orthorhombic NbFe₂B (No. 63) by DFT (r2SCAN) -> ρλ figure of merit along the worst transport axis 35.8 ×10⁻¹⁶ Ω m²
rhombohedral Ni₃VSb₂(PO₄)₆ (No. 146) by r2SCAN+U -> average QTAIM charge of Ni 1.47 e, average QTAIM charge of V 2.48 e, average QTAIM charge of Sb 2.27 e, average QTAIM charge of P 3.88 e, average QTAIM charge of O -1.45 e
monoclinic C₁₂H₁₄CdN₄O₇S (No. 9) by r2SCAN+rVV10 -> conduction-band effective mass at 4° from the a axis 6.0 m_e, electron effective mass at 4° from the normal to the ab plane 42 m_e
CrFeB3 (Cmcm) by DFT (r2SCAN) -> absorptive part of the interband relative permittivity at 0.5 eV 45, absorptive part of the interband relative permittivity at 0.75 eV 42, absorptive part of the interband relative permittivity at 1 eV 36, absorptive part of the interband relative permittivity at 1.25 eV 31, absorptive part of the interband relative permittivity at 1.5 eV 27, absorptive part of the interband relative permittivity at 2 eV 23
Sr2RhPdZn (Imm2) by DFT (r2SCAN) -> magnitude of e²qQ/h at the Zn site 22.3 MHz, max. NQR freq. (Zn) 6.06 MHz
tetragonal In₂CrCl₄ (No. 139) by r2SCAN+U+rVV10 -> m(Cr) 3.49 μ_B
trigonal V₃MnGa₂C₂ (No. 156) by DFT (r2SCAN) -> magnetization 0.35 T, degree of spin polarisation at the Fermi energy -24 %
tetragonal NbV₄Cr₅ (No. 123) by DFT (r2SCAN) -> ω_p 4.81 eV, root-mean-square Fermi velocity 3.48 ×10⁵ m/s, figure of merit ρ_0λ 8.03 ×10⁻¹⁶ Ω m², smallest principal plasma frequency 2.66 eV, ω_p,max 5.58 eV, best-axis ρλ 5.92 ×10⁻¹⁶ Ω m²
cubic EuMgCdTl (No. 216) by DFT (r2SCAN) -> absorption cross section per unit volume of a small sphere in water from 400 to 700 nm 20 μm²/μm³, absorption cross section per unit volume of a small sphere in water from 700 to 1350 nm 3.1 μm²/μm³
monoclinic Y₄GeTe₂S (No. 10) by r2SCAN+rVV10 -> magnitude of e²qQ/h at the S site 1.34 MHz, max. NQR freq. (S) 0.731 MHz
monoclinic Sr₄TiMo₃O₁₂ (No. 10) by r2SCAN+U -> average volume of strontium atoms by Bader partitioning 15.9 Å3, average volume of titanium atoms by Bader partitioning 6.7 Å3, average volume of molybdenum atoms by Bader partitioning 10.1 Å3, average volume of oxygen atoms by Bader partitioning 12.6 Å3
monoclinic Rb₂ZnPH (No. 11) by hybrid DFT (HSE06) -> calculated energy band gap 2.54 eV
cubic ScCoPdIn (No. 216) by DFT (r2SCAN) -> free-carrier plasma energy without interband screening 4.03 eV, lowest plasmon frequency 13.00 eV, solar absorptivity of the opaque material 45 %, visible light transmittance of a 10 nm film 31 %, avg. Im ε_inter for λ from 800 to 2500 nm 30
Y4CoAg (F-43m) by DFT (r2SCAN) -> magnetic moment per atom 0.00 μB per atom
tetragonal Pd₅PtAg₄ (No. 123) by DFT (r2SCAN) -> volume 15.8 A^3/atom
tetragonal MgIn₂S₄ (magnesium indium sulfide) (No. 91) by DFT (r2SCAN) -> volume 22.3 A^3/atom [measured: MgIn2S4 (Fd-3m): volume = 21.80 Å³/atom (diffraction)]